SevenNet-l3i5 (machine-learned potential) run on WRuGeSi3 (P4mm, #99) finished: K0 = 235 GPa
PET-OMat-S (machine-learned potential) run on CuPt-type GaAs0.5Sb0.5, +1.6% biaxial strain in the (11-20) plane finished: atomic volume = 27.6 Å³/atom
optB88-vdW run on LuTaP2Cl2 (R-3m, #166), at 6 GPa finished: DOS within ~0.2 eV of EF = 0.497 states/eV per atom
PBE+U run on KCrVO4 (Pmmn, #59) finished: atomic volume = 14.2 Å³/atom
WC run on orthorhombic Ni2Ge, -2% biaxial strain in the (100) plane finished: DOS within ~0.4 eV of EF = 0.451 states/eV per atom, E_strained − E_unstrained = 8.914 meV per atom, average in-plane stress (σxx + σyy)/2 (tensile > 0) = -6.067 GPa
B3LYP run on Pb2ZrTiO6 (P4/mmm) finished: calculated direct band gap = 3.846 eV
RPBE run on NbAs2 (I4/mmm, #139), on the lattice of NbSi2 finished: DOS within ~0.2 eV of EF = 0.404 states/eV per atom, Fermi velocity averaged over the Fermi surface = 8.537 10⁵ m/s
PET-OMAD-S (machine-learned potential) run on HfNbN2 (P-6m2, #187) finished: K0 = 265 GPa
DFT (PBEsol) run on ordered AlP0.25As0.75 (Cm, #8) finished: harmonic mean of the directional hole effective masses = 0.318 mₑ
optB88-vdW run on Pb4Sn2Bi2O13 (Imm2, #44) finished: electron effective mass = 0.83 mₑ
DFT (PBE) run on CoNi3Ge2Si2 (Pm, #6) finished: heat of formation = -0.38 eV atom⁻¹
DFT (PBE) run on PbNdZnTaO6 (F-43m), at 20 GPa finished: lattice parameter along the a axis = 7.790 Å, ρ = 9.746 g/cm^3, average distance from each atom to its closest neighbor = 2.103 Å, minimum first-shell distance around O = 1.937 Å, longest O–neighbour distance in the first coordination sphere = 1.958 Å, ΔV/V0 = -9.922 %
HSE06 hybrid DFT run on LaGeAlTiO6 (F-43m), on the lattice of LaSnAlTiO6 finished: calculated VBM–CBM gap = 3.98 eV
r2SCAN meta-GGA run on Ba2Mn3As2O2 (I-4m2, #119), -3% uniaxial strain along [110] finished: magnetization M = 0.48 μB per atom
PET-OMat-S+D3(BJ) (machine-learned potential) run on Ag2TaNbO6 (R3) finished: atomic volume = 12.3 Å³/atom
DFT (PBEsol) run on vacancy-ordered double perovskite Cs2PtCl6, +0.5% uniaxial strain along [111] finished: calculated direct band gap = 1.962 eV [measured: unstrained Cs2PtCl6 (Fm-3m): optical gap 2.16 eV (powder)]
DFT (PBEsol) run on InGaPAs (P3m1), -0.5% biaxial strain in the (11-20) plane finished: lattice parameter along the a axis = 4.056 Å, lattice constant c = 6.670 Å, ρ = 5.052 g/cm^3, average distance from each atom to its closest neighbor = 2.423 Å, minimum first-shell distance around As = 2.474 Å, longest As–neighbour distance in the first coordination sphere = 2.625 Å
DFT (PBE) run on ZrNbRu2Si2 (Pm, #6) finished: lattice parameter along the a axis = 6.605 Å, cell length b = 3.738 Å, lattice constant c = 11.26 Å, ρ = 7.929 g/cm^3, average distance from each atom to its closest neighbor = 2.549 Å, conventional unit cell angle β = 90.42 °
PET-OMat-S (machine-learned potential) run on Co2PtNi (Cmmm) finished: atomic volume = 12.3 Å³/atom
DFT (PBE) run on ordered MgGe0.5Si0.5N2 (Pc, #7) finished: electron effective mass = 0.30 mₑ
DFT (PBEsol) run on MnFe2O4 (F-43m, #216) finished: heat of formation = -1.27 eV atom⁻¹ [measured: MnFe2O4 (spinel, Fd-3m): formation enthalpy -293.5 kcal/mol (298 K, galvanic cell EMF)]
DFT (PBE) run on Fe (I4/mmm, #139) finished: lattice parameter along the a axis = 2.421 Å, lattice constant c = 3.682 Å, ρ = 8.595 g/cm^3, average distance from each atom to its closest neighbor = 2.421 Å [measured: Fe (Im-3m): density 7897 kg/m³ (293 K, pure)]
DFT-LDA run on Hf2WTiO8 (C2/m, #12) (remark: doubtful) finished: DOS within ~0.4 eV of EF = 0.529 states/eV per atom
DFT (PBE) run on ScPb2NbO6 (Pmm2, #25) (remark: doubtful) finished: electron effective mass = 0.97 mₑ
DFT (PBEsol) run on NbAs (P-6m2, #187) finished: DOS within ~0.2 eV of EF = 0.197 states/eV per atom
PET-OMAD-S (machine-learned potential) run on Ga3As2Sb (I-4m2, #119) finished: elastic modulus C44 = 44.32 GPa, Poisson's ratio from the Hill-averaged bulk and shear moduli = 0.253, empirically estimated Vickers hardness = 5.116 GPa, longitudinal sound speed in the polycrystalline material = 4.347 km s⁻¹, transverse sound velocity vt of the polycrystalline aggregate = 2.501 km s⁻¹, Debye temperature from elastic wave velocities = 284.5 K
PET-MAD-S 1.6 (machine-learned potential) run on NaIO2F2 (Cmcm, #63), -1.2% biaxial strain in the (010) plane finished: E_strained − E_unstrained = 1.447 meV per atom, average in-plane stress (σxx + σyy)/2 (tensile > 0) = -1.294 GPa
DFT (PBEsol) run on ordered Na0.5Li0.5InSe2 (C2221, #20) finished: atomic volume = 29.3 Å³/atom
PBE+D3(BJ) run on TaWS4 (P-6m2), -0.8% uniaxial strain along [11-20] finished: lattice constant c = 12.03 Å, ρ = 7.584 g/cm^3, average distance from each atom to its closest neighbor = 2.433 Å, minimum first-shell distance around W = 2.418 Å, longest W–neighbour distance in the first coordination sphere = 2.425 Å, average lateral strain = 0.139 %
DFT (PBEsol) run on Cs2AgYBr6 (Fm-3m, #225) finished: atomic volume = 34.1 Å³/atom
PBE+D3(BJ) run on ordered PtS1.5Se0.5 (P3m1, #156) (remark: doubtful) finished: DOS within ~0.2 eV of EF = 0.101 states/eV per atom
DFT (PBEsol) run on trigonal Ti2C (R-3m, #166), -1.5% biaxial strain in the (10-10) plane, other dimensions held finished: average distance from each atom to its closest neighbor = 2.084 Å, minimum first-shell distance around Ti = 2.084 Å, longest Ti–neighbour distance in the first coordination sphere = 2.093 Å